HfSiO4 (F-43m) by GGA-PBEsol → atomic volume 23.0 Å³ per atom; vs experiment: HfSiO4 (I41/amd): volume = 10.73 Å³/atom (diffraction)
FeIrLi$_2$O$_4$ (R-3m) by GGA-PBEsol → total magnetic moment per atom 0.59 μB/atom
Hf$_2$N$_2$ClBr, 2D sheet by GGA-PBE → lattice parameter a 3.620 Å, average nearest-neighbor distance 2.365 Å, height difference Δz between the highest and lowest atoms 6.408 Å
NaAuSe (P4/nmm) by GGA-PBEsol → atomic volume 20.9 Å³ per atom
KF (Fm-3m) by MACE-MPA-0+D3(BJ) (machine-learned potential) → bulk modulus B$_0$ 31 GPa; vs experiment: bulk modulus = 30.5 GPa (NaCl structure, 298 K, adiabatic)
ordered Sn$_{0.25}$Si$_{0.75}$C (Amm2), -1.6% uniaxial strain along [100] by GGA-PBEsol → atomic volume 11.5 Å³ per atom
PbHfBa$_2$O$_6$ (I4/m) by r²SCAN (remark: doubtful: it includes the strain energy of another functional's geometry) → formation energy from the elements -2.79 eV atom⁻¹
ordered Hf$_{0.5}$Ti$_{0.5}$S$_2$ (I4$_1$/amd) by GGA-PBE → directionally averaged hole effective mass (harmonic mean) 0.954 mₑ
CeSrO$_3$ (P3m1), -3% biaxial strain in the (0001) plane by MACE-MPA-0 (machine-learned potential) → strain energy per atom 17.83 meV/atom, average in-plane stress (tensile positive) -6.312 GPa
TiSnSi$_2$O$_8$ (I-4m2) by GGA-PBEsol → Debye temperature from elastic constants 692.9 K
GaIn$_2$Sb$_3$ (Pm) by GGA-PBE → atomic volume 34.3 Å³ per atom
W$_3$CrC$_2$N$_2$ (Fmm2), -2.4% biaxial strain in the (001) plane by GGA-PBEsol → lattice parameter a 5.409 Å, lattice parameter b 5.530 Å, length of lattice vector c 9.995 Å, density 14.56 g cm⁻³, average nearest-neighbor distance 2.099 Å, min. N–1NN distance 2.115 Å
MnCdCl$_4$, 2D sheet, +1.2% biaxial strain in its plane by GGA-PBEsol → average nearest-neighbor distance 2.546 Å, height difference Δz between the highest and lowest atoms 2.794 Å, min. Mn–1NN distance 2.526 Å, maximum first-shell Mn–neighbour separation r$_{max}$ 2.539 Å
Mo2ReS6 (P3m1), at 1.5 GPa by r2SCAN+rVV10 (remark: doubtful) → maximum spin magnetic moment on a single atom 0.775 μ_B
nitratine (NaNO$_3$), +1% uniaxial strain along [11-20] by GGA-PBEsol → strain energy per atom 0.087 meV/atom, applied uniaxial stress (σ > 0 for tension) 0.395 GPa
SnTiSr$_2$O$_6$ (Pmm2) by PW91 → electron effective mass m* 1.17 mₑ
GaTi$_2$ (P6$_3$/mmc), +1% uniaxial strain along [11-20] by GGA-PBE → atomic volume 16.3 Å³ per atom; vs experiment: unstrained GaTi2 (P63/mmc): volume = 16.15 Å³/atom (diffraction)
Na2MgMn3O8 (R-3m) by PW91 → total magnetic moment per atom 0.64 μB/atom
In$_{2}$GaAlO$_{6}$ (P-6m2) by PBE+D3(BJ)-ATM → electron effective mass m* 0.23 mₑ
ordered ZnS$_{0.5}$Se$_{0.5}$ (P3m1) by PBE+U → atomic volume 21.5 Å³ per atom
Ni$_3$Co$_3$Fe$_2$ (P-4m2) by PW91 → density of states within about 0.2 eV of the Fermi energy 0.750 states/eV per atom, spin polarization near the Fermi level -48.97 %, maximum spin magnetic moment on a single atom 2.725 μ_B
KSrWNbO6 (F-43m) by PET-OMat-S (machine-learned potential) → bulk modulus B$_0$ 168 GPa
ordered In$_{0.5}$Ga$_{0.5}$Sb (P3m1) by GGA-PBEsol → softest optical mode frequency at q = 0 (negative if unstable) 30.56 cm^-1
ReTlS$_4$ (I4$_1$/amd), at 3 GPa by revTPSS → directionally averaged hole effective mass (harmonic mean) 0.507 mₑ